| Crystal | Symmetry | System | Theory | Remark | Calculated Eg^dir [eV] | measured |
|---|---|---|---|---|---|---|
| rhombohedral LiInSe₂ | R3̄m, No. 166 | - | mBJ | - | 1.870 | LiInSe2 (Pna21): band gap 2.86 eV |
| CsAu | Pm-3m | +0.8% biaxial strain in the (110) plane | HSE06@PBE | - | 1.514 | - |
| AlAs | - | at 1.5 GPa | DFT-HSE06 | - | 3.039 | AlAs (zincblende, F-43m) at ambient pressure: smallest direct gap 3.14 eV (300 K, transmission) |
| 6H-SiC | - | - | DFT-PBE | - | 3.122 | SiC (cubic, F-43m): smallest direct gap 6.0 eV (300 K) |
| rhombohedral ordered Sc₀.₅Al₀.₅N | R3m, No. 160 | -0.8% uniaxial strain along [1-100] | BLYP | - | 3.286 | - |
| c-BAs | - | - | WC | - | 3.272 | smallest direct gap 4.12 eV (zinc blende, 300 K, spectroscopic ellipsometry) |
| rock-salt SrSe | - | -2.4% uniaxial strain along [110], other dimensions held | PBE0@PBE | - | 4.277 | unstrained SrSe (NaCl structure, Fm-3m): smallest direct gap 4.47 eV (2 K, at X) |
| cubic CsCaCl₃ | - | - | HSE06@PBE | - | 6.922 | - |
| zinc-blende BP | - | at 10 GPa | PBE0 | - | 5.142 | BP (F-43m): smallest direct gap 4.25 eV (film, photo- and electroreflectance) |
| fluorite CdF₂ | Fm3̄m, No. 225 | on the lattice of HgF2 | optB88-vdW | - | 3.242 | unstrained CdF2 (Fm-3m): smallest direct gap 8.4 eV |
| tetragonal PtS | - | +1.5% uniaxial strain along [001] | PBEsol+SOC | - | 0.182 | unstrained PtS (tetragonal, B17, P42/mmc): optical gap 0.8 eV (polycrystal) |
| rhombohedral RuNbCN | R3m, No. 160 | - | DFT-r2SCAN | doubtful: the gap is so narrow that the bands may be crossed or inverted | 0.462 | - |
| CaCl2 | Fm-3m | - | LDA (VWN) | - | 4.515 | CaCl2 (Pnnm): band gap 10.5 eV (single crystal, XPS and quantum yield) |
| cubic BN | - | - | DFT-PBEsol | - | 8.800 | BN (hexagonal (layered), P63/mmc): smallest direct gap 6.42 eV (film, 300 K, photocurrent excitation spectroscopy) |
| half-Heusler TiPtSn | - | - | GW (G0W0@PBE) | - | 1.873 | - |
| lonsdaleite Si | - | - | HSE06@PBE | - | 1.682 | Si (phase not stated): smallest direct gap 3.4 eV (4 K) |